Calculated properties

Compound & Space group & System & lab value & Theory & Remark & Result \\
\hline
(11$\bar{2}$0) trigonal lanthanum lutetium oxide surface & P3m1 & 5.6 Å thick film & LaLuO3 (Pnma): optical gap 5.6 eV (at an unstated temperature, on a single crystal) & PBE & - & calculated energy band gap 2.64 eV \\
rhombohedral GeSb$_2$Se$_4$ & R3m & freestanding sheet, 2-layer slab & - & rev-vdW-DF2 & - & mean distance to the closest neighbouring atom 2.788 angstrom; vertical height h between the lowest and highest atoms 23.53 angstrom; average interlayer spacing 13.08 angstrom \\
orthorhombic BiSrBa & Imm2 & - & - & PBEsol & - & bulk modulus B 26 GPa \\
(100) tetragonal WHfTe$_8$ surface & P422 & 6.5 Å thick film & - & PBEsol & - & N(E) within ~0.2 eV of E$_F$ 0.734 states/eV per atom \\
(010) orthorhombic NbTaP$_2$ surface & Pmm2 & 5.0 Å thick film & - & PBEsol & - & γ$_{surf}$ 3.08 J/m² \\
Ga$_2$TeSe & - & freestanding sheet & - & PBE0@PBE & doubtful & electron affinity 3.07 eV \\
AgSe & F-43m & - & - & r2SCAN+D3(BJ) & - & N(E) within ~0.4 eV of E$_F$ 0.796 states/eV per atom \\
Ga3AlN3As & P3m1 & - & - & PBEsol & - & N(E) within ~0.4 eV of E$_F$ 0.139 states/eV per atom \\
iron diantimonide & - & (010) slab, ca. 13 Å thick, outermost antimony exchanged for arsenic & - & WC & - & net magnetic moment μ 0.32 μB per atom \\
monoclinic GaAlO3 & C2/m & Cl substituting for O (next to 3 Al and 1 Ga), 5.56% Cl & - & PBEsol & - & unit-cell parameter a 12.45 angstrom; b 2.987 angstrom; c lattice constant 5.859 angstrom; average distance from the dopant site to its 4 nearest neighbors 2.430 angstrom; ΔV$_{atom}$/V$_{atom}$ 6.302 % \\
rhombohedral K$_2$ClBr & R$\bar{3}$m & - & - & MACE-MPA-0 (machine-learned potential) & - & volume per atom 35.1 Å³/atom \\
FeTiSb & - & (110) slab, thickness ≈ 8 Å & - & LDA & - & N(E) within ~0.2 eV of E$_F$ 0.977 states/eV per atom; spin polarisation near the Fermi level -12.81 %; largest single-site spin moment (m$_{max}$) 1.253 μB \\